Calculated properties

Crystal	Space group	Case	Theory	Average volume per atom [Å³ per atom]	experiment
PdNiGe2	Pmn21	-	PBEsol	14.6	-
cubic InCe3	Pm-3m	-0.75% biaxial strain in the (110) plane	PBEsol	25.6	-
trigonal GeSi3O8	P312	P312 order with 50% unlike pairs	PBEsol	16.3	-
monoclinic V3Ta2CN4	Cm	-	PBEsol	9.5	-
tetragonal Fe	I4/mmm	-1.2% uniaxial strain along [001]	EAM (force field)	11.7	unstrained Fe (Im-3m): volume 11.64 Å³/atom (10 K, diffraction)
hexagonal NbBaS3	P63/mmc	-	PBEsol	22.4	-
tetragonal NiPt2Fe	P4/mmm	-2% uniaxial strain along [001]	EAM (force field)	12.7	-
orthorhombic TiSrO3	Amm2	-1.5% uniaxial strain along [001]	PET-MAD-S 1.6 (machine-learned potential)	11.8	unstrained TiSrO3 (Pm-3m): volume 11.85 Å³/atom (diffraction)
tetragonal AlGaIn2P4	P-4m2	-	r2SCAN	22.9	-
hexagonal SiGe	P63mc	started as P63mc	Tersoff (force field)	21.3	-
W2MoSi6	C222	+2.4% biaxial strain in the (100) plane	PET-OMat-S (machine-learned potential)	14.1	-
rhombohedral NbTaC2	R-3m	+1% uniaxial strain along [11-20]	PBE	11.2	-
tetragonal TaGe2	I4/mmm	-	r2SCAN	16.1	TaGe2 (P6222): volume 15.79 Å³/atom (diffraction)
hexagonal Ni4SiGe	P-6m2	-	PBE	11.5	-
orthorhombic ZrSiO4	Pmc21	-	PBE	17.6	ZrSiO4 (I41/amd): volume 10.91 Å³/atom (diffraction)
cubic AgBr	F-43m	-	PET-OMAD-S (machine-learned potential)	28.9	AgBr (Fm-3m): volume 24.04 Å³/atom (diffraction)